Computed values

At the r²SCAN level, P-site Ge (next to 4 Ga) in tetragonal ordered In0.125Ga0.875P [I-4m2, tetragonal] (1/16 substitution) shows a lattice constant a of 7.792 Å, a c of 11.11 Å, an average nearest-neighbor distance at the 4-coordinate dopant site of 2.432 Å and a change in cell volume per atom of 0.788 %.
According to r²SCAN, the (1 0 0) facet of orthorhombic ordered Cd0.6Zn0.4S0.4Te0.6 [Imm2, orthorhombic] (8.6 Å slab) has a theoretical band gap E_g of 1.55 eV.
At the HSE06 level, monoclinic Y2Fe2Ga [P2/m, monoclinic] shows a theoretical band gap E_g of 0.00 eV.
According to LDA, trigonal CoAu2Cu3Sn6 [P3m1, trigonal] has a DOS within ~0.4 eV of E_F of 0.451 states/eV per atom.
At the SG4 level, trigonal Y2SSeH2 [P-3m1, trigonal] shows an average electronic part of the relative permittivity of 8.441 and a static refractive index n(0) averaged over directions of 2.905.
At the HSE06 level, the (1 0 0) facet of orthorhombic Al2BP3 [Imm2, orthorhombic] (7.2 Å slab) shows an E_vac − E_VBM of 6.05 eV.
According to PBEsol, a neutral Cu interstitial in trigonal BaGeOsO6 [P312, trigonal] (27-atom supercell) has a DOS within ~0.4 eV of E_F of 0.353 states/eV per atom, a DOS spin polarization near E_F of -6.04 % and a total spin moment per cell of 1.021 μB.
According to HSE06, a (010) film of Nb3Mo2Ru (about 14 Å thick ({110} on the underlying cubic axes), with Ag for the outermost Ru) has a theoretical band gap E_g of 0.00 eV.
At the HSE06 level, monoclinic ordered Mg0.4Cd0.3Hg0.3S0.2Se0.8 [Pm, monoclinic] shows a median of the energy distribution of optical transitions of 6.030 eV.
At the PBEsol level, the (1 0 0) facet of tetragonal CdZn2O3 [I-4m2, tetragonal] (8.3 Å slab) shows a surface formation energy of 0.94 J/m2.
According to HSE06, the (0 1 0) facet of orthorhombic In5Al [Cmmm, orthorhombic] (13.2 Å slab) has a theoretical band gap E_g of 0.00 eV.
At the HSE06 level, the (11-20) surface of CsO3Br [R3m] (12.9 Å film) shows an electron affinity of 1.29 eV.
At the PBEsol level, the (0 1 0) facet of orthorhombic BaCu2Te2 [Pnma, orthorhombic] (4.4 Å slab) shows a surface formation energy of 0.44 J/m2.
At the r²SCAN level, Pt-site Au in rhombohedral MnPt2Sn4 [R-3m, rhombohedral] (1/8 substitution) shows a lattice constant a of 4.390 Å, a c of 27.42 Å, an average nearest-neighbor distance at the 8-coordinate dopant site of 2.824 Å and a change in cell volume per atom of 0.922 %.
According to mBEEF, the (11-20) facet of rhombohedral CsICl6 [R-3m, rhombohedral] (20.0 Å slab) has an E_vac − E_VBM of 7.78 eV.
At the r²SCAN level, Na substituting for Sr in Sr2SnO4 [Cmce] (1 in 8) shows a theoretical largest energy gap near the Fermi level of 3.491 eV and a theoretical occupied-unoccupied gap of 0.000 eV. In the lab, undoped Sr2SnO4 (Cmce) shows an optical gap of 4.6 eV (roughly, at an unstated temperature, by optical absorption).
At the rVV10 level, As2SO [P-1] shows a B_0 of 23 GPa.
At the HISS level, Tl substituting for Al in Ni4AlGe [Pmc21] (1 in 4) shows a DOS within ~0.4 eV of E_F of 0.256 states/eV per atom.
At the SevenNet-l3i5 (machine-learned potential) level, the (11-20) surface of NbCrGaC [P63mc] (6.0 Å film) shows a surface formation energy of 2.06 J/m2.
According to HSE06, monoclinic Al3In9P2Sb10 [Cm, monoclinic] has a theoretical band gap E_g of 0.64 eV.
At the HSE06+D3 level, an ultrathin sheet of monoclinic SnTeS4 [P2/m, monoclinic] (4-layer slab) shows a theoretical smallest valence-to-conduction band gap at the same k-point of 1.618 eV.
According to LDA, rhombohedral ordered Hf0.5Zr0.5As0.5P0.5 [R3m, rhombohedral] has a DOS within ~0.2 eV of E_F of 0.165 states/eV per atom and a Fermi-surface average of v_F of 3.499 10⁵ m/s.
At the r2SCAN+rVV10 level, the (010) surface of NiAuSn2 [Pmmn] (9.0 Å film) shows a work function φ of 4.61 eV.
According to LDA+U, an ultrathin sheet of orthorhombic CrOCl [Pmmn, orthorhombic] (1-layer-thick film) has an electron affinity of 5.42 eV.
According to PBEsol, the (3 1 1) facet of L12 NbIr3 (5.9 Å slab) has a surface formation energy of 3.63 J/m2.
According to PET-OMat-S (machine-learned potential), monoclinic FePtMn3Ni3 [Pm, monoclinic] has a Hill-averaged shear modulus G_H of 45.38 GPa, a polycrystalline Young's modulus (Hill) of 121.9 GPa, a highest zone-center phonon frequency of the computed cell of 289.8 1/cm, a Poisson's ratio (Voigt–Reuss–Hill average) of 0.343, a speed of sound (longitudinal, polycrystalline) of 4.394 km s⁻¹ and a transverse elastic wave velocity in the polycrystal of 2.147 km s⁻¹.
At the r2SCAN+rVV10 level, Cl substituting for O (site 2 of 3) in La2WO6 [P21/c] (8.33% Cl) shows a total spin moment per cell of 1 μB.
According to PBEsol, Ta substituting for V in TiV2Pt9 [P4/mmm] (1 in 8) has a DOS within ~0.4 eV of E_F of 0.852 states/eV per atom, a DOS spin polarization near E_F of 59.49 %, a total spin moment per cell of 10.5 μB and a maximum atom-resolved spin moment of 1.604 μB.
At the LDA level, the (0001) facet of hexagonal Mn3Ni [P63/mmc, hexagonal] (3.9 Å slab) shows a DOS within ~0.2 eV of E_F of 1.658 states/eV per atom.
According to PBEsol, monoclinic Hf4Ti4Ni3Pd [Pm, monoclinic] has an atomic volume of 16.5 A^3/atom.
At the PBEsol level, the (010) surface of Ca2Ni2Ge [C2/c] (11.0 Å film) shows a DOS within ~0.2 eV of E_F of 0.597 states/eV per atom.
At the HSE06 level, ZrIr2In [I4/mmm] (remark: doubtful: it includes the strain energy of another functional's geometry) shows a heat of formation of -0.82 eV atom⁻¹.